Simulation summary

Task: estimate the GGA-PBE result for Cr₃As₂Sb (Pm).
Answer: mean atomic volume 17.3 Å^3/atom

Q: What does GGA-PBE give for In₄GaBi₅ intermetallic (I-4m2)?
A: The mean atomic volume is 38.9 Å^3/atom.

Task: estimate the GGA-PBEsol result for LiAg2H6 (P321).
Answer: mean atomic volume 8.9 Å^3/atom

Q: What does PBEsol+D3(BJ) give for Al₃B₅N₈ (Amm2) (at 6 GPa)?
A: The mean atomic volume is 9.2 Å^3/atom.

Q: What does rev-vdW-DF2 give for the titanium platinum sulfide TiPtS₄ (P2/m)?
A: The mean atomic volume is 18.9 Å^3/atom.

Task: estimate the RPBE+D3 result for trigonal Te (P3₁21).
Answer: mean atomic volume 34.3 Å^3/atom
In the lab, it shows a volume of 33.99 Å³/atom (diffraction).

Task: estimate the PET-OMat-S (machine-learned potential) result for NaTaO2S (P4/mmm).
Answer: mean atomic volume 15.6 Å^3/atom

Q: What does DFT-LDA give for orthorhombic NiGe?
A: The mean atomic volume is 12.7 Å^3/atom.
Measurements on it find a volume of 13.40 Å³/atom (diffraction).